Simulation summary

compound; symmetry; system; method; remark; V/N [A^3/atom]; observed
K2GeBr4; I4/mmm; -; MS0; -; 35.6; -
CaFe2Si2; I4/mmm; -2% uniaxial strain along [001]; DFT-LDA; doubtful; 14.3; -
Lu2TeS; P63/mmc, hexagonal; -; DFT-LDA; -; 21.6; -
Ta2VO6; P42/mnm, tetragonal; +1% biaxial strain in the (001) plane; DFT (PBEsol); not the ground state; 11.5; unstrained Ta2VO6 (P42/mnm): volume = 11.05 Å³/atom (diffraction)
Ti4CoCu3; I4mm, tetragonal; -1.6% biaxial strain in the (001) plane; SevenNet-l3i5 (machine-learned potential); -; 14.0; -
orthorhombic barium disilicide; -; -0.75% biaxial strain in the (010) plane; DFT (PBEsol); -; 27.7; unstrained BaSi2 (Pnma): volume = 29.03 Å³/atom (diffraction)
LiHS (lithium hydrosulfide); Pmc21, orthorhombic; -; DFT (PBEsol); -; 15.2; volume = 15.81 Å³/atom (diffraction)
Ca4N2ClI; R-3m, rhombohedral; -; BLYP; -; 22.1; -